formula, space group, case, method, result, measured
triclinic SrInO(OH)3, P1, -, PBEsol, computed band gap 2.8 eV, -
monoclinic RbBiCl2F2, P21/m, -, r2SCAN+rVV10, magnetic moment per atom 0.0 μ_B/atom, -
Tl2Mn2ThSe5, C2/m, -, r2SCAN, maximum local magnetic moment 4.14 μ_B; saturation magnetic polarisation J_s 0.00 T; energy gain of the FM state over the most stable alternative spin configuration -80.9 meV per magnetic atom, -
cubic LiCu2Si, Fm-3m, compare: elements, PBEsol, volume calculated with the PBEsol functional 11.45 Å3/atom; PBEsol formation enthalpy ΔH_f at 0 K -0.252 eV atom⁻¹, volume 12.04 Å³/atom (diffraction)
orthorhombic LiAgF4, Pbam, -, r2SCAN, formation energy -1.9 eV atom⁻¹, -
LiBH3, C2/m, -, r2SCAN, formation energy -0.4 eV atom⁻¹, -
rock-salt MgSe, Fm-3m, -, r2SCAN, effective mass of electrons 0.31 m_e, -
trigonal SrOsRhP2, P3221, -, "PBEsol, quasi-harmonic to first order", DFT-PBEsol average linear TEC in the range 300–1000 K 7.7 ppm/°C; average linear thermal expansion coefficient at 300 K (PBEsol) 7.0 ppm/°C; PBEsol Grüneisen parameter γ at 300 K 1.45; PBEsol temperature derivative of pressure at constant volume at 300 K 2.99 MPa/K, -
tetragonal HfNb4MoSn2, P-4m2, -, r2SCAN, magnetic moment per atom 0.0 μ_B/atom, -
BeNH, P4/nmm, carriers: electrons, a thermal average over PBEsol's bands (fitted to HSE06's), n-type conductivity effective mass from HSE06 bands 0.533 m_e, -
smirnite (Bi2O2(TeO3)), -, -, r2SCAN, computed band gap 2.7 eV, band gap 3.21 eV
orthorhombic CaPdSi3, Cmm2, -, r2SCAN, formation energy -0.5 eV atom⁻¹, -
hexagonal BaMo3As3, P63/m, -, "the learned potential PET-MAD, at its own relaxed structure and not DFT's", mean atomic volume of the MLFF-optimized structure 22.71 Å3/atom; formation energy from a machine learning potential at its own optimized geometries -0.593 eV atom⁻¹; MLIP energy above competing phases (MLIP-relaxed structures) -9 meV per atom, -
orthorhombic Cs2Cu5Se4, Cmcm, -, r2SCAN+rVV10, formation energy -0.6 eV atom⁻¹, -
monoclinic NaHf3HF12, C2/c, -, r2SCAN, atomic volume 11 Å3/atom, -
trigonal CuScS2, P3m1, -, r2SCAN+D4, computed band gap 1.1 eV, "band gap 2.05 eV (powder, diffuse reflection spectroscopy)"